| compound | symmetry | system | method | remark | result | experiment |
|---|---|---|---|---|---|---|
| Sn2TiS3Se3 | P3m1 | Sb-on-Sn substitution (site 2 of 2), 1 in every 8 substituted | r2SCAN+D3(BJ) | doubtful: the moment doesn't fit the electron count, so bands are partly filled on this k-mesh | net spin moment of the cell 0.562 μB; largest spin moment on one atom 0.076 μB | - |
| ordered Cd0.25Mg0.75Se0.5Te0.5 | Cmm2 | - | DFT-PBE | - | density 3.998 g/cm³; mean distance to the nearest neighbour 2.678 Å; lattice constant a 8.895 Å; lattice constant b 8.908 Å; lattice constant c 6.273 Å; mean distance from Mg to its 4 nearest neighbours 2.708 Å | - |
| Cs2NaAgF6 | I4/mmm | - | DFT-PBE | - | energy of formation -2.12 eV/atom | - |
| Co3InSnS2 | R-3m | neutral S-on-In antisite, 28-atom cell | DFT-PBEsol | doubtful: the moment doesn't fit the electron count, so bands are partly filled on this k-mesh | net spin moment of the cell 1.899 μB; largest spin moment on one atom 0.173 μB | - |
| ordered WSe1.75Te0.25 | P3m1 | neutral missing W atom (site 3 of 4), 36-atom supercell, elemental reference states | DFT-PBE | doubtful: it includes the strain energy of another functional's geometry | defect formation energy 2.86 eV | - |
| ordered Sb2S1.5Te1.5 | - | free-standing 2D crystal | DFT-PBEsol | doubtful | electron affinity 4.96 eV | - |
| RuMo | P-6m2 | (11-20) face, 6.9-Å-thick slab | DFT-PBE | doubtful: it includes the strain energy of another functional's geometry | surface energy 2.63 J/m2 | - |
| HfO2 | Pca21 | - | HSE06@PBE | - | theoretical band gap 6.23 eV | HfO2 (monoclinic, P21/c): band gap 5.7 eV |
| PbYPSe | P4/mmm | (110) face, 8.9-Å-thick slab | DFT-PBE | - | theoretical smallest direct gap 0.326 eV | - |
| NiO (nickelous oxide) | - | free-standing 2D crystal | DFT-PBEsol | - | work function 5.00 eV | - |
| YKS2 | R-3m | (11-20) face, 6.1-Å-thick slab | DFT-PBE | - | theoretical band gap 1.82 eV | YKS2 (R-3m): band gap 4.01 eV (doped, band edge in photoluminescence excitation) |
| ThSb2 | - | (100) film, about 9 Å thick, with Bi for the outermost Sb | DFT-PBEsol | - | work function 4.74 eV | - |
| NbVO5 | Cm | (010) surface, 7.4 Å film | RPBE | - | ionization energy 6.64 eV | - |
| In3NiPd | P3m1 | (11-20) face, 8.9-Å-thick slab | DFT-PBEsol | - | work function 4.45 eV | - |
| Si2GeN4 | P21/m | Se substituting for N (site 3 of 4), 1 in 16 | DFT (r2SCAN) | doubtful: it includes the strain energy of another functional's geometry | substitution energy 5.28 eV | - |
| SnGe2C3 | Imm2 | - | MACE-MPA-0 (machine-learned potential) | - | volume 13.3 Å³/atom | - |